Simulation summary

Crystal	Symmetry	System	Functional	Remark	Result	expt.
gamma′-Co4N	-	-2% [001] uniaxial strain	HSE06 hybrid DFT	-	DOS within ~0.2 eV of EF 0.072 states/eV per atom; spin polarization P close to the Fermi level 36.02 %; largest atomic spin magnetic moment 2.183 μ_B	Co4N (Pm-3m): ordered moment = 1.75 μB (film, for Co, 17 K, polarised neutron reflectivity at 0.5 T)
1T-NbTe2	No. 164	-	optB88-vdW	-	DOS within ~0.2 eV of EF 0.687 states/eV per atom; Fermi velocity averaged over the Fermi surface 4.202 10⁵ m/s	-
CoMo5	No. 12	-	HSE06 hybrid DFT	-	DOS within ~0.2 eV of EF 0.612 states/eV per atom	-
Ni4AuHf	No. 216	-	DFT (PBEsol)	-	DOS within ~0.2 eV of EF 0.632 states/eV per atom	-
Co3Ni	P-6m2	at 8 GPa	DFT-LDA	-	DOS within ~0.2 eV of EF 0.948 states/eV per atom; Fermi velocity averaged over the Fermi surface 3.086 10⁵ m/s; spin polarization P close to the Fermi level -66.95 %; largest atomic spin magnetic moment 1.625 μ_B	-
TaCa2O3	No. 71	-	WC	-	DOS within ~0.2 eV of EF 0.405 states/eV per atom	-
Sn3HgTeSe3	No. 38	-	MS-PBEl	-	DOS within ~0.2 eV of EF 0.276 states/eV per atom	-
TiS	P-6m2	+2.4% biaxial strain in the (11-20) plane	GFN1-xTB (tight binding)	-	DOS within ~0.2 eV of EF 2.357 states/eV per atom; Fermi velocity averaged over the Fermi surface 0.581 10⁵ m/s; average in-plane stress (tensile positive) 4.124 GPa	-
CrNi5	P4/mmm	-	r2SCAN meta-GGA	-	DOS within ~0.2 eV of EF 1.167 states/eV per atom; spin polarization P close to the Fermi level -40.10 %; largest atomic spin magnetic moment 0.797 μ_B	-
TiMn2FeO6	No. 146	-	r2SCAN meta-GGA	-	DOS within ~0.2 eV of EF 0.381 states/eV per atom; spin polarization P close to the Fermi level -99.80 %; largest atomic spin magnetic moment 4.191 μ_B	-
Mo5Zr3	No. 229	-	r2SCAN+rVV10	-	DOS within ~0.2 eV of EF 1.234 states/eV per atom	-
MoAlN2	No. 164	-	DFT-LDA	-	DOS within ~0.2 eV of EF 0.288 states/eV per atom; Fermi velocity averaged over the Fermi surface 6.171 10⁵ m/s	-
Ni2CoNb3Si3	No. 156	-	rSCAN	-	DOS within ~0.2 eV of EF 0.481 states/eV per atom	-
Mn2YbGe2	No. 139	ε_biax = -0.8% in the (001) plane	DFT (PBEsol)	not the ground state; doubtful: two programs disagree under PBEsol	DOS within ~0.2 eV of EF 0.626 states/eV per atom	-
Ag2CoSc3	No. 123	cell parameters taken from Sc3CoCu2	DFT (PBEsol)	-	DOS within ~0.2 eV of EF 0.815 states/eV per atom	-
AgCu7	P-6m2	at 12 GPa	SCAN	-	DOS within ~0.2 eV of EF 0.298 states/eV per atom	-